We ran OFR2 on rhombohedral TaHf₂Se₆ in R3̄ (-0.8% (0001) biaxial strain) and found that its computed electronic band gap is 0.00 eV. Experiment gives unstrained CsIO3 (R3m) a band gap of 4.2 eV (powder). We ran r2SCAN meta-GGA on rhombohedral caesium iodate (CsIO₃) in R3m (-1.6% (0001) biaxial strain) (remark: doubtful: two programs disagree under PBEsol) and found that its computed electronic band gap is 3.30 eV.